DFT results

monoclinic Cu2CdGeS2Te2 (C2), Bi atom occupying a Cd lattice site (BiCd), substitution level 1/4 / hybrid DFT (HSE06) / calculated widest gap in the density of states around E_F: 0.642 eV / calculated gap between the highest occupied and lowest unoccupied levels: 0.000 eV
fergusonite GdNbO4, vanadium atom occupying a Nb lattice site, substitution level 1/4 / DFT (r2SCAN) / calculated widest gap in the density of states around E_F: 3.359 eV / calculated gap between the highest occupied and lowest unoccupied levels: 3.359 eV; vs experiment: undoped GdNbO4 (monoclinic fergusonite, C2/c): band gap 4.93 eV (powder, UV-vis diffuse reflectance)